Simulation summary

[MACE-MPA-0 (machine-learned potential)] AuInO2 [P3m1]: stiffness matrix element C11 = 99.64 GPa, stiffness matrix element C12 = 95.87 GPa, stiffness matrix element C13 = 27.64 GPa, stiffness matrix element C33 = 39.02 GPa, stiffness matrix element C44 = -1.04 GPa
[MACE-MPA-0 (machine-learned potential)] CoCuSn8 [C222]: arithmetic mean of the Voigt and Reuss shear moduli = 17.41 GPa, isotropic Young's modulus in the Voigt–Reuss–Hill (VRH) scheme = 47.32 GPa, Hill-averaged Poisson ratio = 0.359, speed of sound (longitudinal, polycrystalline) = 3.233 km/s, transverse sound velocity v_t of the polycrystalline aggregate = 1.515 km/s, Debye temperature Θ_D from the average sound velocity = 177.3 K
[DFT (PBE)] Al3SbPAs [P3m1]: computed smallest valence-to-conduction band gap at the same k-point = 0.576 eV
[r2SCAN meta-GGA] Ga5AlN6 [P3m1]: orientationally averaged electronic relative permittivity ε_r,∞ = 5.316, directionally averaged long-wavelength refractive index = 2.306
[PET-MAD-S 1.6 (machine-learned potential)] ZrTaWC3 [P-3m1], P-3m1 ordering, 33% unlike pairs: E_form = -0.6 eV atom⁻¹
[MACE-MPA-0+D3(BJ) (machine-learned potential)] CdZnSc4O8 [F-43m] (remark: without LO-TO splitting): ω_max(Γ) = 641 1/cm
[DFT (PBEsol)] AgAsBr4 [C2/m]: computed smallest valence-to-conduction band gap at the same k-point = 1.075 eV
[SCAN] Ca6AuSiN2 [Fm-3m]: electronic density of states near the Fermi level (within about 0.2 eV) = 0.568 states/eV per atom
[PET-OMat-S (machine-learned potential)] BiScO3 [P3m1], keeping the LuScO3 lattice: bulk modulus = 229 GPa
[HSEsol] BaPbTi2O6 [I4mm]: computed E_gap = 3.1 eV
[DFT (PBE)] InAlN2 [P3m1], under 1.5 GPa pressure: wavenumber of the lowest-lying optical phonon at the Brillouin zone centre (negative if imaginary) = 143.3 1/cm
[DFT (PBE)] CoNiSn2 [Pmm2], +2.4% uniaxial strain along [100]: longest Co bond length in the first coordination shell = 3.051 angstrom, average Poisson strain = -1.111 %
[r2SCAN meta-GGA] CaB6 [Pm-3m]: a = 4.140 angstrom, calculated density = 2.457 g/cm^3, average nearest-neighbor distance = 1.868 angstrom, min. B–1NN distance = 1.672 angstrom, longest B bond length in the first coordination shell = 1.745 angstrom; vs measured: a = 4.16 Å (CaB6 type), density = 2.43 g/cm³ (D2_1)
[WC] merenskyite (PdTe2): cell volume per atom = 24 A^3/atom; vs measured: volume = 23.90 Å³/atom (113 K, diffraction)
[r2SCAN meta-GGA] GaAlPSb [Pm]: relative energy vs. Pmm2 ordering = -0.720 meV atom⁻¹
[PBE+D3(BJ)] CdSbS3 [C2/m]: calculated density = 4.663 g/cm^3, average nearest-neighbor distance = 2.428 angstrom, a = 6.524 angstrom, length of lattice vector b = 11.30 angstrom, unit-cell parameter c = 6.745 angstrom, β angle of the conventional unit cell = 108.8 °
[DFT (PBEsol)] ilmenite TiFeO3, uniaxially strained by -1% along [0001]: electronic density of states near the Fermi level (within about 0.2 eV) = 0.374 states/eV per atom, electron spin polarization in an energy window around E_F = -100 %, largest atomic spin magnetic moment = 3.347 μB, energy relative to the unstrained structure = 0.584 meV atom⁻¹, uniaxial stress (tension positive) = -1.998 GPa; vs measured: unstrained TiFeO3 (ilmenite, R-3): ordered moment = 4 μB (for Fe)
[PET-MAD-S 1.6 (machine-learned potential)] W3Ti2 [C2/m]: wavenumber of the lowest-lying optical phonon at the Brillouin zone centre (negative if imaginary) = 106.8 1/cm
[MACE-MPA-0 (machine-learned potential)] BaSr2Zr3O9 [Cmmm]: wavenumber of the lowest-lying optical phonon at the Brillouin zone centre (negative if imaginary) = -106.9 1/cm
[PET-OMat-S (machine-learned potential)] Ru9Rh [P-6m2], -1.2% biaxial strain in the (0001) plane: cell volume per atom = 14 A^3/atom
[HSE06@PBE] SnHfO4 [I41md]: computed E_gap = 3.8 eV
[DFT (PBE)] CoNbS4, 2D sheet, uniaxial Δa/a_0 = +0.5%, with a the shortest lattice vector: in-plane strain perpendicular to the loading direction = -0.094 %
[DFT (PBE)] SnPtS3Se, 2D sheet (remark: doubtful): ionization potential = 6.2 eV
[DFT (PBEsol)] Ga2InAsSb2 [P3m1]: a = 4.315 angstrom, unit-cell parameter c = 10.63 angstrom, calculated density = 5.548 g/cm^3, average nearest-neighbor distance = 2.617 angstrom